BaCoAgIn2 (space group I4mm, no. 107) by GGA-PBE => N(E) within ~0.2 eV of E_F 0.950 states/eV per atom, degree of spin polarisation around E_F -28.23 %
PtS2 (space group P6_3mc, no. 186) by HSE06@PBE => calculated energy band gap 1.09 eV; vs measured: PtS2 (P-3m1): band gap 0.7 eV (powder, quoted from Hulliger)
PbFCl (space group P6_3/mmc, no. 194), uniaxially strained by +1% along [0001], zero transverse strain by GGA-PBE (remark: without LO-TO splitting) => ω_max(Γ) 235 cm^-1
Mg2SnSiO6 (space group R3, no. 146) by HSE06@PBE => calculated energy band gap 5.09 eV
Co4Pt3Pd (space group Pmmm), at 12 GPa by DFT-LDA => N(E) within ~0.2 eV of E_F 1.156 states/eV per atom, degree of spin polarisation around E_F -49.38 %, highest spin magnetic moment among all atomic sites 1.693 μ_B
ordered Ge0.5Si0.5O2 (space group Cmmm, no. 65), -2% equibiaxial strain in (001) by HSE03 => calculated lowest direct bandgap 4.993 eV
Au10CdSn (space group C2, no. 5) by SevenNet-l3i5 (machine-learned potential) => Voigt–Reuss–Hill shear modulus 9.82 GPa, VRH Young's modulus 28.61 GPa
YSc2InN4 (space group P4/mmm, no. 123) by r2SCAN meta-GGA => conduction-band effective mass 0.29 mₑ
AgBiNCl (space group R3m), at 2 GPa by rev-vdW-DF2 => cell volume per atom 19.0 Å³ per atom
CsTlCl3 (space group Fm-3m) by MACE-MPA-0 (machine-learned potential) => cell volume per atom 36.5 Å³ per atom
MoSSe, free-standing 2D crystal, biaxial in-plane strain ε = +1% by GGA-PBEsol (remark: without LO-TO splitting) => ω_max(Γ) 424 cm^-1
B2 ZrRu, -2.4% equibiaxial strain in (001) by GGA-PBEsol => cell volume per atom 16.4 Å³ per atom; vs measured: unstrained ZrRu (Pm-3m): volume 17.16 Å³/atom (diffraction)
BiSb3Se6 (space group R3m, no. 160) by PET-OMAD-S+D3(BJ) (machine-learned potential) (remark: without LO-TO splitting) => ω_max(Γ) 211 cm^-1
RuPdNi2Ge4 (space group Pm, no. 6), +1.5% equibiaxial strain in (001) by r2SCAN meta-GGA => cell volume per atom 14.6 Å³ per atom
Fe2Co3Ag3 (space group P4mm, no. 99), +0.75% uniaxial strain parallel to [001] by DFT-LDA => cell volume per atom 12.7 Å³ per atom
Pt2Pd2GeSi3 (space group Pm) by GGA-PBEsol => shortest Pt–X distance (X in the first shell) 2.405 Å, longest Pt–neighbour distance in the first coordination sphere 2.964 Å